Computed values

La2AlFeO6 (P4/mmm, No. 123); LDA+U; net magnetic moment μ 0.50 μB per atom
Fe4N (Pm-3m, No. 221), +1% uniaxial deformation along [001], cell otherwise fixed; DFT (PBEsol) (remark: doubtful); net magnetic moment μ 1.63 μB per atom; vs measured: unstrained Fe4N (Pm-3m): net moment 1.77 μB/atom (from magnetisation measurements)
1T-VCl2; DFT (PBEsol) (remark: not the ground state); net magnetic moment μ 1.00 μB per atom
HfNb2VO8 (Cmmm); r2SCAN meta-GGA; net magnetic moment μ 0.25 μB per atom
CoPd5Br2, sheet, lattice fixed to that of CoPd5I2; DFT (PBEsol); net magnetic moment μ 0.51 μB per atom
Na4CuFeF8 (I4/mcm, No. 140); PBE+U; net magnetic moment μ 0.36 μB per atom
GdLaPt4 (F-43m); DFT (PBE); net magnetic moment μ 1.17 μB per atom
Hf5CrN6 (P4/mmm); DFT (PBE); net magnetic moment μ 0.22 μB per atom
ZrVSe2Te2 (Pm, No. 6); DFT-LDA; net magnetic moment μ 0.21 μB per atom
MnTiO2Br2 (Pmm2, No. 25); r2SCAN meta-GGA; net magnetic moment μ 0.83 μB per atom
Mn2Fe2PtNi3 (Amm2, No. 38), +1% uniaxial deformation along [100], cell otherwise fixed; DFT (PBEsol); net magnetic moment μ 1.76 μB per atom
CrVS2Se2 (P3m1, No. 156); optB88-vdW; net magnetic moment μ 0.15 μB per atom
Ba2La2V4O11 (Cmmm); r2SCAN meta-GGA; net magnetic moment μ 0.00 μB per atom
MnNi (Amm2, No. 38), +3% uniaxial deformation along [010]; r2SCAN meta-GGA; net magnetic moment μ 0.00 μB per atom
VNbO4 (I41md), spins alternating (001) planes; RPBE; net magnetic moment μ 0.00 μB per atom
Mn3Ge (Pm-3m), on the lattice of Ni3Ge; SCAN; net magnetic moment μ 1.41 μB per atom; vs measured: unstrained Mn3Ge (D0_22, I4/mmm): saturation moment per atom 0.23 μB (298 K, composition Mn3.4Ge)
CrTaNb2N4 (R-3m, No. 166); DFT (PBEsol) (remark: doubtful); net magnetic moment μ 0.27 μB per atom
CoFe (Cmm2, No. 35), +3% (010) biaxial strain; WC; net magnetic moment μ 2.16 μB per atom; vs measured: unstrained CoFe (ordered CsCl type, Pm-3m): saturation moment per atom 2.5 μB (298 K, atomically ordered, approximate value)
orthorhombic LaCrO3, lattice fixed to that of YCrO3; PBE0; net magnetic moment μ 0.60 μB per atom
Fe2Ni4GeSi (P4/mmm, No. 123), -1% (001) biaxial strain; DFT-LDA; net magnetic moment μ 0.63 μB per atom
β-AgVO3 (Cm); r2SCAN meta-GGA; net magnetic moment μ 0.00 μB per atom
Ti3Fe5 (Im-3m); DFT (PBE); net magnetic moment μ 0.53 μB per atom
YFeNi4Se8 (F-43m, No. 216), at p = 4.5 GPa; DFT (PBE); net magnetic moment μ 0.01 μB per atom
GaVS2Se2 (Pm); DFT (PBEsol); net magnetic moment μ 0.04 μB per atom